Zn4Te2SeS (P-42m) / HSE06@PBE / computed band gap 1.86 eV
zirconium germanate, (001)-cut slab, about 10 Å thick, with sulfur in place of the outermost oxygen / r²SCAN / electron affinity 4.78 eV
IGZO (R3m) / GGA-PBEsol / volume 11.7 Å³/atom
Ge2Sb2Se2Te3 (Cm) / GGA-PBE / lattice constant a 13.43 Å / lattice constant b 6.062 Å / lattice constant c 9.284 Å / density 5.566 g/cm³ / mean distance to the nearest neighbour 2.727 Å / β of the conventional cell 132.8 °
1T-hafnium diselenide, two-dimensional structure, 5 ML / HSE06@PBE / computed band gap 1.11 eV; vs experiment: bulk HfSe2 (P-3m1): band gap 1.1 eV
Co3Ge2Se2 (R-3m) / PET-OMat-S (machine-learned potential) / volume 15.1 Å³/atom
CdSn5O6 (Pmm2), S_{O} (site 1 of 4), 1 in every 12 substituted / r2SCAN+rVV10 / density of states within about 0.4 eV of the Fermi level 0.097 states/eV per atom
Mg2SnGeO6 (R3), Ge_{Mg} (q = 0) (site 1 of 2), supercell size: 40 atoms, reference: pure elements / PW91 (remark: doubtful: it includes the strain energy of another functional's geometry) / formation energy 5.16 eV
Zn2SnGeO6 (R3), Zn_{Sn} (q = 0), supercell size: 40 atoms, reference: pure elements / MACE-MPA-0 (machine-learned potential) / formation energy 2.61 eV
Na2LiF3 (P-3m1), Va_{Li} (q = 0), 24-atom simulation cell / GGA-PBE / net spin moment of the cell 1 μB / largest spin moment on one atom 0.145 μB
LiAuAsCl (010) surface (Pmmn), 14.3 Å slab / r2SCAN+SOC / density of states within about 0.2 eV of the Fermi level 0.138 states/eV per atom
Al2InGaSe4 (I222) / GGA-PBEsol (remark: doubtful: the cell and its end members may not have kept one structure) / energy of mixing from In3GaSe4 and Al3GaSe4 in the I-42m structure -63.50 meV/atom
CaPbF4 (010) surface (P2_1/m), 7.5 Å slab / HSE06@PBE / ionization energy 7.72 eV
Si2CGe (11-20) surface (R3m), 5.3 Å slab / revPBE / work function 4.89 eV
HfZr4 (P-6m2), neutral Hf vacancy, 40-atom cell, Hf-rich / r²SCAN (remark: doubtful) / formation energy 2.64 eV
HfZr3O8 (Pmm2), Nb substituting for Zr (site 2 of 2), 1 in 12 / GGA-PBE / net spin moment of the cell 1 μB
Li2TaNbO6 (R3) / GW (G₀W₀@PBE) / computed band gap 5.04 eV
boron nitride (110) surface (F-43m), 7.6 Å slab / r2SCAN+rVV10 / electron affinity 3.81 eV; vs experiment: BN (cubic, F-43m): electron affinity -0.3 eV
Hg2MgSTe2 (Imm2) / GGA-PBEsol / lattice constant a 4.471 Å / lattice constant b 4.478 Å / lattice constant c 18.31 Å / density 6.458 g/cm³ / mean distance to the nearest neighbour 2.661 Å / shortest distance between two atoms 2.491 Å
Fe12Pt2SiGe (I4/mmm) / r²SCAN / net magnetic moment 2.04 μB/atom
WGeSi, (100)-cut slab, about 8 Å thick, with tantalum in place of the outermost germanium / LDA / density of states within about 0.2 eV of the Fermi level 0.693 states/eV per atom
Li2NaHg (Fm-3m) / r²SCAN / lattice constant a 6.832 Å / density 4.947 g/cm³ / mean distance to the nearest neighbour 2.958 Å / mean distance from Hg to its 8 nearest neighbours 2.958 Å
SnC2Si9 (P3) / GGA-PBE / hole mass (harmonic mean over directions) 0.328 m_e / energy of mixing from SnSi3 and CSi3 in the P3 structure -23.32 meV/atom
palladium disulfide (Pbca) / WC (remark: doubtful) / density of states within about 0.4 eV of the Fermi level 0.290 states/eV per atom